Simulation summary

Measurements on TiO2 (P42/mnm) find a band gap of 3.05 eV (rutile, approximate). We ran DFT-HSE06 on rutile (TiO2) and found that its computed band gap Eg is 3.31 eV.
We ran DFT-PBE on a (1 1 0)-oriented surface of PtSnSe4 in Imma, #74 (10.9 Å thick film) and found that its computed band gap Eg is 0.40 eV.
We ran DFT-PBEsol on ordered Zn0.25Cd0.75Te in P-43m, #215 and found that its computed band gap Eg is 0.78 eV.
Experimentally, Si0.5Ge0.5 (alloy, amorphous) has an optical gap of 1.45 eV (film, hydrogenated a-Si,Ge:H, about 50 at.% Ge, glow discharge, Tauc plot). When ordered Si0.5Ge0.5 in R-3m, #166 is calculated with HSE06@PBE, the computed band gap Eg is 0.97 eV.
We ran RPBE on GaMoSi in P3_212, #153 and found that its computed band gap Eg is 0.00 eV.
We ran DFT (LDA) on the (10-11) surface of LaAl2Pb2 in P-3m1 (7.3 Å film) and found that its computed band gap Eg is 0.00 eV.
As measured, BN (F-43m) has a band gap of 6.1 eV (cubic). We ran PBE0@PBE on BN in F-43m, #216 and found that its computed band gap Eg is 6.48 eV.
In the lab, bulk YS (Fm-3m) shows a band gap of 0 eV (a metal, no gap). When the (001) surface of rock-salt YS in Fm-3m (21.8 Å film) is calculated with DFT-PBEsol, the computed band gap Eg is 0.00 eV.
When Bi2Se3 (tetradymite-type, 2 quintuple layers, R-3m) is measured, the optical gap is 0.8 eV (few layers, film, 2 layers, optical absorption). We ran HSE03 on a 2D form of rhombohedral Bi2Se3 in R-3m, #166 (3-layer) and found that its computed band gap Eg is 0.68 eV.
We ran DFT (LDA) on a (0 1 0)-oriented surface of GaInAl2Te3Se in Immm, #71 (5.8 Å thick film) and found that its computed band gap Eg is 0.00 eV.
When bulk SnCdO3 (ilmenite, R-3) is measured, the band gap is 3.07 eV. We ran vdW-DF-cx on a (0001)-oriented surface of ilmenite SnCdO3 in R-3, #148 (10.0 Å thick film) and found that its computed band gap Eg is 1.70 eV.
When CuPt-ordered InP0.5As0.5 is calculated with DFT-r2SCAN, the computed band gap Eg is 0.47 eV.
When a (1 1 0)-oriented surface of Sn2CoMn in Fm-3m, #225 (4.4 Å thick film) is calculated with DFT-PBEsol (remark: not the ground state), the computed band gap Eg is 0.00 eV.
In the lab, bulk Ta2O5 (phase not stated) shows a band gap of 4.0 eV (approximate). When a (0 1 0)-oriented surface of Ta2O5 in Cmmm, #65 (19.7 Å thick film) is calculated with DFT-PBE, the computed band gap Eg is 0.94 eV.
When a (1 0 0)-oriented surface of TiZr2Hf3N6 in C2/m, #12 (4.7 Å thick film) is calculated with DFT-PBE, the computed band gap Eg is 0.00 eV.
When a 2D form of Sn2GeSSe5 in Cm, #8 (1-layer) is calculated with HSE06@PBE, the computed band gap Eg is 1.20 eV.